DFT results

Within LDA+U, Li3NpO4 [Fmmm] is found to have a maximum site-projected spin moment of 1.768 μ_B.

A (100)-oriented surface of Ba₂TbNbO₆ [I4/m, #87] (5.9-Å-thick slab) was studied in r2SCAN meta-GGA, where its maximum site-projected spin moment equals 5.802 μ_B.

Within r2SCAN meta-GGA, CuWO₃F₂ [P2₁/m, #11] is found to have a maximum site-projected spin moment of 0.757 μ_B.

Within r2SCAN meta-GGA, a W(Bi) center in eulytine (Bi₄Si₃O₁₂) (1-in-8 replacement) (remark: doubtful: the result may have an error that comes from the set-up or the analysis) is found to have a maximum site-projected spin moment of 1.573 μ_B.

Experimentally, Pb2FeTaO6 (alloy, R3m) has an ordered moment of 3.08 μB (for Fe, 10 K, neutron powder diffraction). Pb2FeTaO6 [Amm2] was studied in r2SCAN meta-GGA (remark: not the ground state), where its maximum site-projected spin moment equals 4.003 μ_B.

Within r2SCAN meta-GGA, a (001)-oriented surface of ZnVO₃ [Pnma, #62] (5.0-Å-thick slab) is found to have a maximum site-projected spin moment of 0.781 μ_B.

A (010)-oriented surface of Sr₂FeNbO₆ [P2₁/c, #14] (8.3-Å-thick slab) was studied in r2SCAN+rVV10 (remark: not the ground state), where its maximum site-projected spin moment equals 4.039 μ_B.

A La(Pu) center in fcc PuH₂ (1-in-8 replacement) was studied in DFT (PBEsol) (remark: not the ground state), where its maximum site-projected spin moment equals 4.359 μ_B.